{"formula": "Nb6WGa", "sg": "Pm-3", "xc": "DFT-r2SCAN", "electron occupation of the 4p subshell per gallium atom": 2.4, "centre of gravity of the occupied Ga 4p states with respect to the Fermi energy [eV]": -2.54}
{"formula": "U2N2S", "sg": "P-3m1", "xc": "DFT-r2SCAN", "principal EFG component Vzz at the N site [×10²¹ V/m²]": -0.29, "N quadrupolar asymmetry parameter ηQ": 0.00, "magnitude of e²qQ/h at the N site [MHz]": 0.142, "maximum nitrogen nuclear quadrupole resonance (NQR) frequency [MHz]": 0.106, "principal EFG component Vzz at the S site [×10²¹ V/m²]": 0.88, "S quadrupolar asymmetry parameter ηQ": 0.00}
{"formula": "Sc2Se", "sg": "Cmcm", "xc": "DFT-r2SCAN", "CIE 1976 lightness": 71, "a* coordinate in CIELAB color space": -1, "yellowness (b*)": 12, "metric chroma C*ab": 12}
{"formula": "BaGd2Si3O10", "sg": "P21/m", "xc": "r²SCAN shifted to the HSE06 gap", "direct optical absorption onset E_onset at 1 μm⁻¹ [eV]": 6.63, "calculated optical absorption onset relative to Eg [eV]": 0.09, "direct optical absorption onset E_onset at 10 μm⁻¹ [eV]": 7.81, "linear absorption coefficient (direct transitions, 589 nm) [per μm]": 0.00, "limiting efficiency of a 0.5-micrometre-thick solar cell based on the direct absorption spectrum [%]": 0.0}
{"formula": "Pt6Cu5In", "sg": "P2/m", "xc": "DFT-r2SCAN", "imaginary dielectric function ε2 (interband only) at 0.5 eV": 53, "imaginary dielectric function ε2 (interband only) at 0.75 eV": 37, "imaginary dielectric function ε2 (interband only) at 1 eV": 30, "imaginary dielectric function ε2 (interband only) at 1.25 eV": 26, "imaginary dielectric function ε2 (interband only) at 1.5 eV": 21, "imaginary dielectric function ε2 (interband only) at 2 eV": 15}
{"formula": "elpasolite Cs2KEuCl6", "xc": "r²SCAN+rVV10 shifted to the HSE06 gap", "long-wavelength limit of the optical refractive index n∞": 1.60, "ε∞": 2.57, "n(589 nm)": 1.64, "V-number": 15, "direct optical absorption onset E_onset at 1 μm⁻¹ [eV]": 2.80, "calculated optical absorption onset relative to Eg [eV]": 0.05}
{"formula": "vacancy-ordered double perovskite cesium tellurium bromide", "sg": "Fm-3m", "experiment": "bulk modulus = 14 GPa (powder, synchrotron X-ray diffraction to 10.3 GPa in neon)", "xc": "r²SCAN+rVV10", "bulk elastic modulus [GPa]": 15}
{"formula": "La3Al4", "sg": "Immm", "xc": "DFT-r2SCAN", "absorption cross section per unit volume of a small sphere in water from 400 to 700 nm [μm²/μm³]": 19, "absorption cross section per unit volume of a small sphere in water from 700 to 1350 nm [μm²/μm³]": 5.9}
{"formula": "HgAu2F8", "sg": "P4/mcc", "xc": "DFT-r2SCAN", "C11 [GPa]": 38.6, "C12 [GPa]": 7.0, "C13 [GPa]": 19.8, "C33 [GPa]": 60.2, "C44 [GPa]": 18.5, "C66 [GPa]": 15.0}
{"formula": "Li8OBr3Cl3", "sg": "R-3m", "xc": "r²SCAN + SOC", "spin-splitting energy ΔE (VB) [meV]": 0.00, "linear spin-splitting coefficient for holes [eV Å]": 0.00, "spin splitting ΔCB [meV]": 0.00, "coefficient α of the linear-in-k spin splitting in the conduction band [eV Å]": 0.00}
{"formula": "YIr2GaSi", "sg": "P4/nmm", "xc": "DFT-r2SCAN", "Drude plasma energy ħΩ_p [eV]": 4.42, "rms band velocity at the Fermi level [×10⁵ m/s]": 4.86, "interconnect figure of merit ρλ [×10⁻¹⁶ Ω m²]": 13.3, "smallest intraband plasma frequency [eV]": 3.85, "highest plasma frequency ωp in any direction [eV]": 4.68, "figure of merit ρλ along the optimal transport axis [×10⁻¹⁶ Ω m²]": 12.1}
{"formula": "Rb3NbF7", "sg": "Cm", "xc": "DFT-r2SCAN", "electron effective mass mn* (density of states) [m_e]": 23, "Nc at 300 K [cm^-3]": 2.7e+21, "energy separation to the next conduction band of the same spin [eV]": 1.11, "energy offset to the CBM of the other spin channel [eV]": 0.58, "hole density-of-states effective mass [m_e]": 19, "Nv at 300 K [cm^-3]": 2e+21}
{"formula": "La2PdCu3As4", "sg": "P-4m2", "xc": "DFT-r2SCAN", "resistivity–mean free path product along the worst axis [×10⁻¹⁶ Ω m²]": 58.1}
{"formula": "Mg3Al13", "sg": "Amm2", "xc": "DFT-r2SCAN", "avg. Bader charge (Mg) [e]": 1.53, "avg. Bader charge (Al) [e]": -0.35}
{"formula": "MgGaBi", "sg": "Pnma", "xc": "r²SCAN+rVV10", "principal EFG component Vzz at the Mg site [×10²¹ V/m²]": 0.35, "Mg quadrupolar asymmetry parameter ηQ": 0.39, "magnitude of e²qQ/h at the Mg site [MHz]": 1.67, "maximum magnesium nuclear quadrupole resonance (NQR) frequency [MHz]": 0.486, "principal EFG component Vzz at the Ga site [×10²¹ V/m²]": -5.06, "Ga quadrupolar asymmetry parameter ηQ": 0.14}
{"formula": "Nb3Mn4Al", "sg": "P4/mmm", "xc": "DFT-r2SCAN", "electron occupation of the 4d subshell per niobium atom": 4.3, "centre of gravity of the occupied Nb 4d states with respect to the Fermi energy [eV]": -2.69, "electron occupation of the 3d subshell per manganese atom": 5.8, "centre of gravity of the occupied Mn 3d states with respect to the Fermi energy [eV]": -2.41, "electron occupation of the 3p subshell per aluminum atom": 2.6, "centre of gravity of the occupied Al 3p states with respect to the Fermi energy [eV]": -3.54}
{"formula": "LaFeNiP2", "sg": "I-4m2", "xc": "DFT-r2SCAN", "relative change in magnetic moment per unit volumetric strain, (dM/M)/(dV/V)": 1.12, "hydrostatic bulk modulus [GPa]": 104}
{"formula": "AgIn(BF4)2", "sg": "P-3", "xc": "DFT-r2SCAN", "energy above the hull (EAH) [meV atom⁻¹]": 48, "cohesive energy per atom [eV atom⁻¹]": 4.66, "mass density [g/cm^3]": 3.66}
{"formula": "NaLiMoF6", "sg": "C2/c", "xc": "DFT-HSE06", "calculated lowest direct bandgap [eV]": 2.35}
{"formula": "Hf2Mn2Si2C", "sg": "C2/m", "xc": "DFT-r2SCAN", "Drude plasma energy ħΩ_p [eV]": 2.40, "rms band velocity at the Fermi level [×10⁵ m/s]": 2.66, "interconnect figure of merit ρλ [×10⁻¹⁶ Ω m²]": 25.0, "smallest intraband plasma frequency [eV]": 2.00, "highest plasma frequency ωp in any direction [eV]": 2.61, "figure of merit ρλ along the optimal transport axis [×10⁻¹⁶ Ω m²]": 22.7}
{"formula": "YNiRu2C", "sg": "P4/mmm", "xc": "DFT-r2SCAN", "relative change in magnetic moment per unit volumetric strain, (dM/M)/(dV/V)": 1.58, "hydrostatic bulk modulus [GPa]": 205}
{"formula": "KRh2In9", "sg": "P6/mmm", "xc": "DFT-r2SCAN", "average Bader volume of K [Å³]": 23.4, "average Bader volume of Rh [Å³]": 20.6, "average Bader volume of In [Å³]": 25.6}
{"formula": "Hf2V3Rh", "sg": "R-3m", "xc": "DFT-r2SCAN", "absorption cross section per unit volume of a small sphere in water from 400 to 700 nm [μm²/μm³]": 13, "absorption cross section per unit volume of a small sphere in water from 700 to 1350 nm [μm²/μm³]": 2.9}
{"formula": "Sc2ZrGa6", "sg": "P6/mmm", "xc": "DFT-r2SCAN", "bare intraband plasma frequency ħω_p [eV]": 4.53, "lowest bare plasma energy over all polarisations [eV]": 3.61, "lowest plasmon energy [eV]": 15.41, "fraction of incident sunlight absorbed by an opaque specimen [%]": 44, "VLT (10 nm film) [%]": 21, "hyperbolic bandwidth [eV]": 0.00}
{"formula": "BaCu4Sn2", "sg": "I4/mcm", "xc": "DFT-r2SCAN", "electron occupation of the 5p subshell per barium atom": 6.0, "centre of gravity of the occupied Ba 5p states with respect to the Fermi energy [eV]": -13.73, "electron occupation of the 3d subshell per copper atom": 9.8, "centre of gravity of the occupied Cu 3d states with respect to the Fermi energy [eV]": -3.05, "electron occupation of the 5s subshell per tin atom": 1.6, "centre of gravity of the occupied Sn 5s states with respect to the Fermi energy [eV]": -7.68}
{"formula": "Ca2MgSbO6", "sg": "P21/c", "xc": "DFT-r2SCAN", "magnitude of the spin contribution to the oxygen magnetic moment in the presence of SOC [μB]": 0.16, "net spin magnetic moment including spin–orbit interaction [μB per formula unit]": 1.00}
{"formula": "Fe2O(CO3)2", "sg": "P21/c", "xc": "r²SCAN+U", "magnetic moment per atom [μB/atom]": 0.00}
{"formula": "Mg3Ag6Ga2", "sg": "C2/m", "xc": "DFT-r2SCAN", "absorption cross section per unit volume of a small sphere in water from 400 to 700 nm [μm²/μm³]": 12, "absorption cross section per unit volume of a small sphere in water from 700 to 1350 nm [μm²/μm³]": 3.2}
{"formula": "Y6Au2Se", "sg": "P21/c", "xc": "DFT-r2SCAN", "density of states at the Fermi level [per eV per atom]": 0.76}
{"formula": "IrS4", "sg": "P21/c", "xc": "r²SCAN+rVV10", "remark": "metallic, and in good metals electrons carry most of the heat", "ratio of bulk to shear moduli (K/G)": 2.08, "longitudinal elastic wave velocity (vl) [km s⁻¹]": 3.76, "S-wave velocity VS [km s⁻¹]": 2.04, "average sound velocity [km s⁻¹]": 2.27, "Debye characteristic temperature [K]": 255, "lower limit of lattice thermal conductivity [W/m·K]": 0.62}
{"formula": "SrP2O6", "sg": "C2/c", "xc": "DFT-r2SCAN", "avg. Bader charge (Sr) [e]": 1.73, "avg. Bader charge (P) [e]": 3.87, "avg. Bader charge (O) [e]": -1.58}
{"formula": "La2CuMnS5", "sg": "Cmc21", "xc": "DFT-r2SCAN", "centre of gravity of the occupied Mn 3d states with respect to the Fermi energy [eV]": -3.35, "electron occupation of the 3p subshell per sulfur atom": 4.8, "centre of gravity of the occupied S 3p states with respect to the Fermi energy [eV]": -3.07}